Crystal & Symmetry & Method & Result & measured \\
\hline
AgCu$_3$Ti$_2$ & P3m1, no. 156 & optB86b-vdW & V/N 14 Å^3/atom & - \\
TaNbN2 & Cm & MACE-MPA-0 (machine-learned potential) & ΔE relative to the Imm2 configuration -1.500 meV per atom & - \\
hexagonal cadmium(II) telluride & - & GGA-PBEsol & cell length a 4.585 Å; unit cell dimension c 7.519 Å; theoretical density 5.822 g/cm³; mean nearest-neighbour distance 2.811 Å; shortest Te–neighbor distance in the first coordination shell 2.811 Å; longest Te–neighbour distance in the first coordination sphere 2.816 Å & a = 4.57, c = 7.47 Å (wurtzite, 298 K), density 5.9 g/cm³ (wurtzite, 300 K) \\
ordered GaP$_{0.5}$Sb$_{0.5}$ & Ima2, no. 46 & GGA-PBE & V/N 25 Å^3/atom & - \\
HfZr2TaN4 & P3m1 & GGA-PBEsol & electronic density of states near the Fermi level (within about 0.4 eV) 0.318 states/eV per atom & - \\
Bi$_8$Te$_9$ & R$\bar{3}$m, no. 166 & PBE+D3(BJ) & V/N 34 Å^3/atom & volume 34.02 Å³/atom (diffraction) \\
Ge$_3$Si$_2$Sn & I$\bar{4}$m2, no. 119 & revPBE & ΔE relative to the C222 configuration 2.108 meV per atom & - \\
CoAg & P4/nmm & GGA-PBE & E$_f$ 0.2 eV atom⁻¹ & - \\